{"formula": "BaZnAgSnGe", "sg": "Imm2", "xc": "r2SCAN", "volume per atom [Å³ per atom]": 24.4}
{"formula": "CaCdSn₃O₈", "sg": "Cm", "xc": "r²SCAN+rVV10", "volume per atom [Å³ per atom]": 13.5}
{"formula": "Heusler ScPd2Sn", "sg": "Fm-3m", "case": "+3% uniaxial strain along [001]", "xc": "rev-vdW-DF2", "volume per atom [Å³ per atom]": 18.0, "experimental value": "unstrained ScPd2Sn (Fm-3m): volume 17.19 Å³/atom (diffraction)"}
{"formula": "gamma-CuTi-type TiAg", "xc": "PBEsol", "volume per atom [Å³ per atom]": 16.6, "experimental value": "TiAg (P4/mmm): volume 17.17 Å³/atom (diffraction)"}
{"formula": "LiPtAl₂", "sg": "Fm3̄m", "xc": "r²SCAN+rVV10", "volume per atom [Å³ per atom]": 13.7, "experimental value": "volume 13.44 Å³/atom (diffraction)"}
{"formula": "L12 TiPd₃", "case": "(001)-plane biaxial strain: -2%", "xc": "r2SCAN", "volume per atom [Å³ per atom]": 14.5, "experimental value": "unstrained TiPd3 (Pm-3m): volume 13.94 Å³/atom (diffraction)"}
{"formula": "Rb₂YScS₄", "sg": "P2/m", "xc": "PBEsol", "volume per atom [Å³ per atom]": 25.0}
{"formula": "TaPdAl", "sg": "I4mm", "xc": "SOGGA", "volume per atom [Å³ per atom]": 15.1}
{"formula": "In₄PN₂Sb", "sg": "Pm", "xc": "vdW-DF3-opt1", "volume per atom [Å³ per atom]": 21.5}
{"formula": "AlBAs₂", "sg": "P4̄m2", "xc": "r²SCAN+D3(BJ)", "volume per atom [Å³ per atom]": 17.8}
{"formula": "BaSrTe₂", "sg": "R3̄m", "case": "[112̄0] axis strained uniaxially by +3%", "xc": "MACE-MPA-0 (machine-learned potential)", "volume per atom [Å³ per atom]": 41.5}
{"formula": "CaSb₂", "sg": "Cmcm", "xc": "PBEsol", "volume per atom [Å³ per atom]": 27.1}
{"formula": "Mn2FeCoHfZrSi4", "sg": "P2", "xc": "r2SCAN", "volume per atom [Å³ per atom]": 14.1}
{"formula": "Ba₂GaAl", "sg": "R3m", "case": "(0001)-plane biaxial strain: +3%", "xc": "mBEEF", "volume per atom [Å³ per atom]": 43.0}
{"formula": "RbZnSbI₆", "sg": "P312", "xc": "PBEsol", "volume per atom [Å³ per atom]": 43.9}
{"formula": "La₂Ni₂GeSi", "sg": "P6̄m2", "xc": "PBEsol+U", "volume per atom [Å³ per atom]": 20.2}